DFT results

ordered Zr₀.₂₅Ti₀.₇₅O₂ (Cm) by PET-OMAD-S+D3(BJ) (machine-learned potential) → volume 11.8 Å³ per atom
Re₂K₃OBr₁₀ (I4/mmm) by GGA-PBEsol → volume 30.1 Å³ per atom
tetragonal GaAgS₂, -2% biaxial strain in the (001) plane by GGA-PBE → volume 21.8 Å³ per atom [measured: unstrained GaAgS2 (I-42d): volume 21.30 Å³/atom (diffraction)]
Rb₄Si₂GeCS₂ (Cm), +1.6% uniaxial strain along [100] by PBEsol+D3(BJ) → volume 25.8 Å³ per atom
Ru₂Bi₂O₇ pyrochlore by r²SCAN → volume 12.4 Å³ per atom
Sn₂CuAg (P3m1) by GGA-PBEsol → volume 20.2 Å³ per atom
Zr4Ta4SiCN4 (C222) by MACE-MPA-0 (machine-learned potential) → volume 14.0 Å³ per atom
In₃La (Pm3̄m) by GGA-PBEsol → volume 26.0 Å³ per atom
Ge₃Si₈C (Cm) by r²SCAN → volume 19.9 Å³ per atom
CdO (Fm-3m) by GGA-PBEsol → volume 12.9 Å³ per atom [measured: volume 12.94 Å³/atom (diffraction)]
Sn₃SiGe₂ (Imm2), +1% biaxial strain in the (001) plane by GGA-PBEsol → volume 28.2 Å³ per atom
Cu₂RuTa (P4/mmm) by MS2 → volume 13.4 Å³ per atom
CsCl-type HgMn by LDA → volume 16.0 Å³ per atom [measured: volume 18.38 Å³/atom (diffraction)]
CdF₂ (P6₂22) by GGA-PBEsol → volume 31.7 Å³ per atom [measured: CdF2 (Fm-3m): volume 13.03 Å³/atom (diffraction)]
Al₈NiCuW₂ (P4/mmm) by EAM (force field) (remark: doubtful: it relaxed to a cell whose proportions differ from the given one's by over 8%) → volume 20.6 Å³ per atom
CoNi3Ge2Si2 (Pm), +3% uniaxial strain along [010] by PET-OMat-S (machine-learned potential) → volume 12.8 Å³ per atom
PtTaSe₄ (P2/m) by optB88-vdW → volume 23.6 Å³ per atom
WN (P63/mmc) by vdW-DF-cx → volume 10.1 Å³ per atom [measured: WN (P-6m2): volume 10.23 Å³/atom (diffraction)]
AuCdSb (P4/nmm) by PET-OMat-S (machine-learned potential) → volume 26.7 Å³ per atom
Ruddlesden-Popper SnBa₂O₄ (I4/mmm), +3% biaxial strain in the (110) plane by GGA-PBEsol → volume 16.9 Å³ per atom [measured: unstrained SnBa2O4 (I4/mmm): volume 16.17 Å³/atom (diffraction)]
FeLiO₂ (C2/m) by GGA-PBEsol → volume 8.5 Å³ per atom
ordered Hg₀.₇₅Zn₀.₂₅Te (P4̄m2), +2.4% biaxial strain in the (001) plane by PET-OMAD-S (machine-learned potential) → volume 33.3 Å³ per atom
V₂AgScO₆ (I4̄2m) by GGA-PBEsol → volume 10.2 Å³ per atom
α-PbO by MACE-MPA-0+D3(BJ) (machine-learned potential) → volume 20.9 Å³ per atom [measured: volume 19.68 Å³/atom (77 K, diffraction)]